DFT results

TiSi in Cmcm | r2SCAN | volume per atom: 15 Å^3/atom
Pb$_{2}$BiInS$_{5}$ in Cmc2$_{1}$ | PET-MAD-S 1.6 (machine-learned potential) (remark: doubtful: it relaxed to a cell whose proportions differ from the given one's by over 8%) | volume per atom: 26 Å^3/atom
Sc$_{2}$RhZn in P4/mmm | PBEsol | volume per atom: 17 Å^3/atom
Ag$_{4}$TiTe$_{4}$ in I$\bar{4}$2m | PBEsol | volume per atom: 28 Å^3/atom
Fe6SnGe in P4/mmm | r2SCAN | volume per atom: 13 Å^3/atom
MgRuAs in P4/nmm | HSEsol | volume per atom: 16 Å^3/atom
MgY$_{2}$F$_{8}$ in C2/m, +3% [010] uniaxial strain | r2SCAN | volume per atom: 13 Å^3/atom
wurtzite GaP in P6$_{3}$mc | SevenNet-0 (machine-learned potential) | volume per atom: 21 Å^3/atom [measured: GaP (F-43m): volume = 20.24 Å³/atom (diffraction)]
SbCrO3 in R3c | CHGNet 0.3.0 (machine-learned potential) | volume per atom: 13 Å^3/atom
Sr$_{2}$SnPbSi in Pm, (010)-plane biaxial strain: -1.2% | optB88-vdW | volume per atom: 32 Å^3/atom
CuAlCOCl$_{4}$ in P$\bar{1}$, +0.5% [100] uniaxial strain | PET-OMat-S+D3(BJ) (machine-learned potential) | volume per atom: 23 Å^3/atom [measured: unstrained CuAlCOCl4 (P-1): volume = 24.41 Å³/atom (298 K, diffraction)]
CaAgSeCl in R-3m, +3% biaxial strain in the (0001) plane | optB88-vdW | volume per atom: 24 Å^3/atom
VWRhAu in Pmmm | LDA | volume per atom: 14 Å^3/atom
In$_{2}$Si$_{2}$S$_{3}$O$_{3}$ in P1, -1% [001] uniaxial strain | PET-MAD-S 1.6 (machine-learned potential) | volume per atom: 17 Å^3/atom
V$_{3}$Al in Pm$\bar{3}$n | GAM | volume per atom: 14 Å^3/atom
GaGeO3 in P-31m | r2SCAN | volume per atom: 12 Å^3/atom
Cd$_{2}$InN in P6$_{3}$/mmc | LDA | volume per atom: 18 Å^3/atom
Na$_{3}$YO$_{3}$ in Pm$\bar{3}$m | PBEsol | volume per atom: 14 Å^3/atom
Al$_{7}$P$_{2}$As$_{5}$ in R3m | GFN1-xTB (tight binding) | volume per atom: 22 Å^3/atom
V$_{5}$Ge in Cmmm, pressure: 15 GPa | PBEsol | volume per atom: 12 Å^3/atom
ZrAlSe in P4/nmm | MACE-MPA-0 (machine-learned potential) | volume per atom: 20 Å^3/atom
Rb2TeO3 in P321, -1.5% biaxial strain in the (0001) plane | PBEsol | volume per atom: 22 Å^3/atom [measured: unstrained Rb2TeO3 (C2/m): volume = 22.73 Å³/atom (diffraction)]
Mg2TaO3 in P-3m1 | r2SCAN | volume per atom: 10 Å^3/atom
AgCuMgSnTe$_{4}$ in I$\bar{4}$, -1% [001] uniaxial strain | r2SCAN | volume per atom: 32 Å^3/atom
ThO$_{2}$ in Fm$\bar{3}$m, -2.25% [111] uniaxial strain | MS0 | volume per atom: 14 Å^3/atom [measured: unstrained ThO2 (Fm-3m): volume = 14.63 Å³/atom (diffraction)]
Ti$_{3}$Pd in Cmcm | PET-OMAD-S (machine-learned potential) | volume per atom: 16 Å^3/atom
RhPd in P$\bar{6}$m2 | HSE06 (remark: doubtful: a missing or small moment may come from starting with too little spin, or none) | volume per atom: 14 Å^3/atom
Sc$_{2}$Se$_{3}$ in R$\bar{3}$c | PET-OMAD-S (machine-learned potential) | volume per atom: 24 Å^3/atom
AuPSeS in P1 | MACE-MPA-0+D3(BJ) (machine-learned potential) | volume per atom: 23 Å^3/atom
Sr$_{2}$AgMg in Amm2 | HSEsol | volume per atom: 35 Å^3/atom
YMoN$_{3}$ in Ama2 | PET-OMat-S (machine-learned potential) | volume per atom: 15 Å^3/atom
NbCu$_{3}$ in P4/nmm | r2SCAN | volume per atom: 13 Å^3/atom